First-principles data

Ag2MnAlS4 [I-4]
functional: r2SCAN meta-GGA
volume: 21.5 Å³ per atom

Ba$_{2}$Li$_{4}$GeSi [#25]
functional: r2SCAN meta-GGA
volume: 24.9 Å³ per atom

SrAu3Ga5 [Cmcm]
functional: r2SCAN meta-GGA
volume: 20.3 Å³ per atom

KC6O3NH2Cl2 [P-1]
functional: r2SCAN+rVV10
volume: 13.6 Å³ per atom

AgP$_{2}$Se$_{6}$ [#15]
functional: r2SCAN+rVV10
volume: 25.4 Å³ per atom

Mg$_{15}$Ca [#187]
functional: r2SCAN meta-GGA
volume: 23.7 Å³ per atom

TlMnGaSe3 [P21/m]
functional: r2SCAN+rVV10
volume: 25.9 Å³ per atom

Al$_{4}$RuCa [#51]
functional: r2SCAN meta-GGA
volume: 18.6 Å³ per atom

AlCu$_{3}$ [#59]
functional: r2SCAN meta-GGA
volume: 12.0 Å³ per atom

CuRaSi$_{2}$O$_{6}$ [#139]
functional: r2SCAN meta-GGA
volume: 14.4 Å³ per atom

OsOF$_{4}$ (osmium oxytetrafluoride) [#14]
functional: r2SCAN+rVV10
volume: 13.2 Å³ per atom

half-Heusler SnAuTm
functional: r2SCAN meta-GGA
volume: 24.2 Å³ per atom
experimental value: volume = 23.86 Å³/atom (diffraction)

C$_{8}$H$_{24}$Cl$_{2}$N$_{4}$ [#14]
functional: r2SCAN+rVV10
volume: 8.5 Å³ per atom
experimental value: volume = 8.97 Å³/atom (100 K, diffraction)

Cu2F8GdTl [I422, no. 97]
functional: r2SCAN meta-GGA
volume: 14.7 Å³ per atom

HgAl2O4 [I-4]
functional: r2SCAN meta-GGA
volume: 13.7 Å³ per atom

SrMgAu11 [C2/m]
functional: r2SCAN meta-GGA
volume: 19.3 Å³ per atom

Sr2EuFeO5 [Fmmm]
functional: r2SCAN+U
volume: 14.2 Å³ per atom

Ru$_{3}$Nb [#194]
functional: r2SCAN meta-GGA
volume: 14.5 Å³ per atom

Pd$_{14}$NiFe [#38]
functional: r2SCAN meta-GGA
volume: 14.6 Å³ per atom

NaLiCuBr3 [P21/m]
functional: r2SCAN meta-GGA
volume: 23.8 Å³ per atom

Ti6PtBi [Pm-3]
functional: r2SCAN meta-GGA
volume: 17.1 Å³ per atom

ThNaCsTe$_{3}$ [#11]
functional: r2SCAN+rVV10
volume: 41.0 Å³ per atom

Rh$_{2}$Ca$_{3}$Ge$_{2}$ [#57]
functional: r2SCAN meta-GGA
volume: 21.5 Å³ per atom

MgHf2Mo [P4/mmm]
functional: r2SCAN meta-GGA
volume: 20.2 Å³ per atom

PdRhGe [#216]
functional: r2SCAN meta-GGA
volume: 15.8 Å³ per atom

Pd2Si [R-3m]
functional: r2SCAN meta-GGA
volume: 14.8 Å³ per atom
experimental value: Pd2Si (P-62m): volume = 13.94 Å³/atom (diffraction)

FeSc$_{2}$GeC [#123]
functional: r2SCAN meta-GGA
volume: 15.5 Å³ per atom

Ca2La2Y [P-3m1]
functional: r2SCAN meta-GGA
volume: 39.4 Å³ per atom

B5CoO10Yb [P2_1/c, no. 14]
functional: r2SCAN+U
volume: 8.8 Å³ per atom
experimental value: volume = 8.96 Å³/atom (diffraction)

CdBi2 [C2/m]
functional: r2SCAN+rVV10
volume: 29.8 Å³ per atom

Eu(OH)Br·2H$_{2}$O [#129]
functional: r2SCAN+rVV10
volume: 10.7 Å³ per atom

ZnIr$_{6}$Ru [#123]
functional: r2SCAN meta-GGA
volume: 14.0 Å³ per atom